DFT results

PET-OMat-S (machine-learned potential) gives substitutional niobium on the hafnium site (site 1 of 3) in Hf<sub>3</sub>Ti<sub>2</sub>Se<sub>9</sub>Te (#156) (substitution level 1/9) (remark: doubtful: it includes the strain energy of another functional's geometry) a substitutional energy of 1.9 eV.

evGW@r2SCAN predicts that lithium aluminum selenide (LiAlSe2) (I-42d) has a calculated band gap of 4.8 eV. Measurements on LiAlSe2 (Pna21) find a band gap of 3.6 eV (powder, optical band gap).

PBEsol predicts that the (0001) surface of TaSn2 (P6422) (12.3 Å film) has a D(E) averaged from about 0.2 eV below to about 0.2 eV above E<sub>F</sub> of 0.907 states/eV per atom.

r²SCAN gives the cobalt nickel indium antimonide CoNiInSb (#4) an average volume per atom of 16 Å³/atom.